Calculated properties

Cr3 N4 Nb1 (space group No. 123), constrained to the Ti3NbN4 lattice
functional: PBEsol
magnetic moment per atom: 0.94 Bohr magnetons per atom

ZrTiN2 (space group P4/mmm)
functional: PBEsol
elastic stiffness constant C13: 111.4 GPa
elastic stiffness constant C33: 613.3 GPa
elastic stiffness constant C44: 138.8 GPa
ν_H: 0.241
polycrystalline longitudinal elastic wave velocity v_l: 8.852 km s⁻¹
polycrystalline transverse sound velocity: 5.173 km s⁻¹

F2 Mn2 O4 Se1 (space group No. 15)
functional: r2SCAN
magnetic moment per atom: 0.00 Bohr magnetons per atom

Fe1 Mn1 (space group No. 123), uniaxial strain ∥ [001]: +1.6%
functional: PBE
remark: doubtful
density of electronic states g(E) within roughly 0.2 eV on either side of the Fermi level: 1.564 states/eV per atom
Fermi velocity averaged over the Fermi surface: 3.118 10⁵ m/s
energy relative to the unstrained structure: 2.256 meV atom⁻¹
uniaxial stress (+ tensile, − compressive): 4.422 GPa

BiSb3Se3Te3, sheet, +1% uniaxial strain in its plane, at right angles to a shortest lattice vector
functional: PBEsol
resulting in-plane strain in the transverse direction: -0.286 %

AuAgSn3 (space group C2)
functional: r²SCAN+rVV10
remark: doubtful
density of electronic states g(E) within roughly 0.2 eV on either side of the Fermi level: 0.407 states/eV per atom

ordered Cd0.5Zn0.5Ge2O5 (space group No. 38)
functional: r2SCAN
cell length a: 10.25 angstrom
lattice parameter b: 3.356 angstrom
lattice parameter c: 10.53 angstrom
ρ: 5.765 g cm⁻³
mean nearest-neighbour (NN) spacing: 1.855 angstrom

L10 PtZn
functional: PBE
lowest optical phonon frequency at Γ (imaginary shown as negative): 149.4 cm⁻¹

Nb8As3P5 (space group Cm)
functional: PBEsol
remark: doubtful: the average over energy may be far from the value at the Fermi level itself, and can even change the other way
density of electronic states g(E) within roughly 0.4 eV on either side of the Fermi level: 0.269 states/eV per atom

Al2 Ba1 O6 Sn1 (space group No. 146)
functional: PBE0@PBE
calculated band gap: 4.04 eV

Ag1 Li1 O1 (space group No. 216)
functional: PBE
ΔE_f: -0.64 eV/atom

Nb2 P3 Ta1 (space group No. 8), uniaxial strain ∥ [010]: -1.5%
functional: MACE-MPA-0+D3(BJ) (machine-learned potential)
volume: 15.0 Å3/atom

ZrTiNbN3 (space group Imm2), -1.5% uniaxial strain along [100]
functional: r2SCAN
calculated band gap: 0.00 eV

ordered Na0.5K0.5Cl (space group No. 166)
functional: PBE+D3(BJ)
ΔE_f: -2.06 eV/atom

Ti4Ge3C (space group Pm)
functional: PBE
remark: doubtful: the result may have an error that comes from the set-up or the analysis
d_avg (Ti site to first-shell neighbours): 2.412 angstrom

Al1 As6 Ga3 In2 (space group No. 8), [001], [010] shear strain component = +2.4%
functional: PBEsol
energy relative to the unstrained structure: 1.701 meV atom⁻¹
tangential stress: 0.923 GPa

Fe2CoNi (space group Pmmm)
functional: LAK
magnetic moment per atom: 2.01 Bohr magnetons per atom

Al1 La1 O6 Pb1 Ti1 (space group No. 131), -3% equibiaxial strain in (001), other strain components zero
functional: mBJ
calculated minimum direct band gap: 2.468 eV

fcc copper
functional: SevenNet-0 (machine-learned potential)
B_0: 143 GPa
lab value: bulk modulus 137 GPa

Al2 Fe1 Mn1 Sn2 (space group No. 115), -1.2% isotropic strain within the (001) plane
functional: r²SCAN+rVV10
magnetic moment per atom: 0.71 Bohr magnetons per atom

MnSe (manganese selenide) (space group No. 166), -1.5% isotropic strain within the (0001) plane
functional: PET-OMat-S (machine-learned potential)
energy relative to the unstrained structure: 2.660 meV atom⁻¹
average of the two in-plane principal stresses (tension taken as positive): -1.415 GPa

ordered Hf0.25Zr0.75O2 (space group No. 121), at 6 gigapascals
functional: r2SCAN
remark: without LO-TO splitting
highest Γ-point phonon frequency: 720 cm⁻¹

ordered LuIn0.5Ga0.5O3 (space group No. 187)
functional: MACE-MPA-0+D3(BJ) (machine-learned potential)
Hill shear modulus: 66.18 GPa
aggregate Young's modulus Y (VRH): 174.9 GPa
elastic stiffness constant C11: 250.3 GPa
elastic stiffness constant C12: 134.9 GPa
elastic stiffness constant C13: 123.1 GPa
elastic stiffness constant C33: 214.2 GPa

ilmenite sodium niobate
functional: MACE-MPA-0 (machine-learned potential)
ΔE_f: -2.59 eV/atom
lab value: NaNbO3 (orthorhombic, Pbcm): formation enthalpy -1287 kJ/mol (298 K)

ZrSe2 (zirconium diselenide), two-dimensional structure, uniaxial ε = +1.2% along the shortest lattice translation
functional: PBEsol
electron affinity (EA): 5.19 eV

Mg3ScGaO6 (space group R3m)
functional: PBEsol
cell length a: 3.290 angstrom
lattice parameter c: 40.49 angstrom
ρ: 3.722 g cm⁻³
mean nearest-neighbour (NN) spacing: 1.967 angstrom
minimum first-shell coordination distance d_min of Ga: 1.900 angstrom
maximum first-shell bond length around gallium: 1.956 angstrom

Al1 Mo6 Pt1 (space group No. 200), uniaxial strain ∥ [001]: -1%
functional: EAM (force field)
energy relative to the unstrained structure: 1.703 meV atom⁻¹
uniaxial stress (+ tensile, − compressive): -3.371 GPa

LuTaO4 (lutetium tantalate) (space group No. 115), at 4.5 gigapascals
functional: optB88-vdW
volume: 11.0 Å3/atom
lab value: LuTaO4 (P2/c) at ambient pressure: volume 11.92 Å³/atom (diffraction)

cubic BaZrO3 (space group Pm-3m), +1.2% uniaxial strain along [111]
functional: GLLB-SC
harmonic mean of the directional hole effective masses: 1.494 m_0

Al4 Ir3 Rh1 (space group No. 229)
functional: PET-OMat-S (machine-learned potential)
lowest optical phonon frequency at Γ (imaginary shown as negative): 122.2 cm⁻¹

Sc5AlN6 (space group P3m1), on the lattice of Ga5AlN6
functional: HSE06+D3(BJ)-ATM
calculated band gap: 3.97 eV

Ga3YN4 (space group Cm)
functional: MACE-MPA-0 (machine-learned potential)
ΔE_f: -0.64 eV/atom